crystal & symmetry & case & method & remark & result & lab value \\
\hline
WHfTe4 & - & sheet, on the lattice of WMoTe4 & HSE06 & doubtful: this k-mesh is coarse for a metal & workfunction 4.99 eV & - \\
rhombohedral Ba$_{2}$PCl & R$\bar{3}$m, No. 166 & under uniaxial strain of -0.8% in the [11$\bar{2}$0] direction & PET-OMat-S (machine-learned potential) & - & ΔE vs. the undeformed cell 0.298 meV/atom; uniaxial stress (+ tensile, − compressive) -0.335 GPa & - \\
monoclinic Fe$_{5}$Co$_{2}$Ni$_{3}$ & P2/m, No. 10 & - & PET-OMat-S (machine-learned potential) & - & V/N 11.2 Å3/atom & - \\
trigonal B$_{2}$NP & P3m1, No. 156 & - & LDA & - & density of electronic states g(E) within roughly 0.4 eV on either side of the Fermi level 0.176 states/eV per atom & - \\
TiW4 & C2/m & -2.25% uniaxial strain along [010], other dimensions held & PBE & - & density of electronic states g(E) within roughly 0.2 eV on either side of the Fermi level 0.607 states/eV per atom; ΔE vs. the undeformed cell 10.93 meV/atom; uniaxial stress (+ tensile, − compressive) -9.631 GPa & - \\
wurtzite aluminum arsenide & P6$_{3}$mc, No. 186 & ε$_{biax}$ = -3% in the (10$\bar{1}$0) plane & AM05 & - & calculated lowest direct bandgap 1.471 eV & unstrained AlAs (phase not stated): smallest direct gap 3.05 eV (4 K) \\
Nb$_{3}$WS$_{4}$Se$_{4}$ & - & 2D sheet, uniaxial ΔL/L$_{0}$ = +1% along the in-plane direction orthogonal to a shortest lattice vector & LDA & - & average nearest-neighbour interatomic distance 2.454 Å; thickness d from the bottommost to the topmost atom 3.324 Å; minimum distance from S to its nearest neighbors 2.398 Å; longest S bond length in the first coordination shell 2.450 Å; in-plane transverse strain -0.286 % & - \\
monoclinic ordered AlP$_{0.5}$As$_{0.5}$ & Cm, No. 8 & - & GFN1-xTB (tight binding) & - & Debye temperature Θ$_{D}$ from the average sound velocity 391.6 K & - \\
bismuthinite (Bi2S3) & Pnma & -1.2% biaxial strain in the (001) plane & PBE+D3(BJ) & - & V/N 23.9 Å3/atom & unstrained Bi2S3 (Pnma): volume 24.91 Å³/atom (diffraction) \\
trigonal Ga$_{3}$P$_{2}$As & P3m1, No. 156 & under +4.5% shear between [11$\bar{2}$0] and [0001] & PBEsol & - & average nearest-neighbour interatomic distance 2.364 Å; minimum distance from Ga to its nearest neighbors 2.352 Å; longest Ga bond length in the first coordination shell 2.447 Å & - \\
trigonal Nb$_{4}$CP$_{3}$ & P3m1, No. 156 & - & PBE & - & density of electronic states g(E) within roughly 0.4 eV on either side of the Fermi level 0.492 states/eV per atom & - \\
ZrAs2 & Pnma & +6.75% shear strain between [100] and [010] & PBEsol & - & density of electronic states g(E) within roughly 0.4 eV on either side of the Fermi level 0.214 states/eV per atom & - \\
trigonal AlBN$_{2}$ & P$\bar{3}$m1, No. 164 & - & revPBE+D3(BJ) & doubtful: it relaxed to a cell whose proportions differ from the given one's by over 8% & effective mass of electrons 0.63 m₀ & - \\
rhombohedral ordered Ga$_{0.75}$In$_{0.25}$N & R$\bar{3}$m, No. 166 & at 20 GPa & PBE & - & calculated lowest direct bandgap 1.138 eV & Ga0.75In0.25N (alloy, P63mc): band gap 2.55 eV (film, 105 nm, 295 K, optical transmission) \\
cubic cupric sulfide & Fm$\bar{3}$m, No. 225 & - & PBE & doubtful: it includes the strain energy of another functional's geometry & energy relative to the P42/mmc phase 69.15 meV/atom & - \\
orthorhombic Mn$_{2}$CoNi & Pmmm, No. 47 & ε$_{biax}$ = +2% in the (001) plane & PBE & - & magnetic moment 0.00 μB/atom & - \\
antifluorite magnesium silicide & - & - & revPBE+D3(BJ) & - & V/N 20.1 Å3/atom & volume 21.22 Å³/atom (diffraction) \\
trigonal HfPt$_{2}$Se$_{6}$ & P$\bar{3}$m1, No. 164 & +1% axial strain along [1$\bar{1}$00] at fixed cross-section & LDA & - & calculated band gap 0.00 eV & - \\
monoclinic ordered In$_{0.5}$Ga$_{0.5}$N & Cm, No. 8 & ε$_{biax}$ = -0.75% in the (010) plane & MACE-MPA-0 (machine-learned potential) & - & ΔE vs. the undeformed cell 1.249 meV/atom; mean in-plane stress σ$_{∥}$ (positive = tensile) -1.944 GPa & - \\
rhombohedral ordered Ga$_{0.25}$Al$_{0.75}$As & R3m, No. 160 & - & PBE & - & a-axis length 4.055 Å; c lattice constant 39.70 Å; calculated density 3.969 g/cm3; average nearest-neighbour interatomic distance 2.481 Å & - \\
monoclinic In$_{2}$GaYN$_{4}$ & Pm, No. 6 & under uniaxial strain of -1% in the [001] direction & GW (G0W0 from PBE) & - & calculated band gap 1.18 eV & - \\
WTaTe$_{4}$ & - & 2D sheet, in-plane strain: +1.5%, biaxial & PBE & doubtful & ΔE vs. the undeformed cell 5.245 meV/atom & - \\
IrCo & Pm & - & PBE & - & calculated band gap 0.00 eV & - \\
rhombohedral LiNiSeTe & R3m, No. 160 & at 12 GPa & PBEsol & - & a-axis length 3.587 Å; calculated density 7.207 g/cm3; average nearest-neighbour interatomic distance 2.420 Å; mean bond length between the Li site and its 6 nearest neighbours 2.577 Å & - \\
monoclinic ordered NbAs$_{0.5}$P$_{0.5}$ & Cm, No. 8 & - & WC & - & density of electronic states g(E) within roughly 0.4 eV on either side of the Fermi level 0.287 states/eV per atom & - \\
monoclinic Na$_{2}$MnSnTe$_{4}$ & Cm, No. 8 & under +1.8% shear between [010] and [100] & LDA & - & calculated band gap 0.00 eV & - \\
gold monochloride & - & 2D sheet & HSE06 & - & E$_{vac}$ − E$_{VBM}$ 6.55 eV & - \\
Sn & P4/nmm & +1% uniaxial strain along [001] & PBEsol & - & a-axis length 4.094 Å; c lattice constant 3.135 Å; calculated density 7.505 g/cm3; average nearest-neighbour interatomic distance 3.129 Å; minimum distance from Sn to its nearest neighbors 3.129 Å; longest Sn bond length in the first coordination shell 3.135 Å & unstrained Sn (white, tetragonal, I41/amd): density 7.31 g/cm³ (298 K) \\
trigonal GeSi$_{3}$C$_{3}$Sn & P3m1, No. 156 & ε$_{biax}$ = +1.5% in the (0001) plane & PBEsol & - & a-axis length 3.403 Å; c lattice constant 11.32 Å; calculated density 4.559 g/cm3; average nearest-neighbour interatomic distance 1.963 Å; minimum distance from Si to its nearest neighbors 1.878 Å; longest Si bond length in the first coordination shell 2.042 Å & - \\
ThGeO4 & I41/a & -0.75% biaxial strain in the (001) plane & PBEsol & without LO-TO splitting & top zone-centre optical mode 756 cm-1 & - \\
rhombohedral PbCdSeTe & R3m, No. 160 & at 3 GPa & r2SCAN & - & calculated lowest direct bandgap 1.221 eV & - \\
tetragonal ZrOS & P4/nmm & -2% uniaxial strain along [110] & r2SCAN & - & lowest optical phonon frequency at Γ (imaginary shown as negative) 165.7 cm-1 & - \\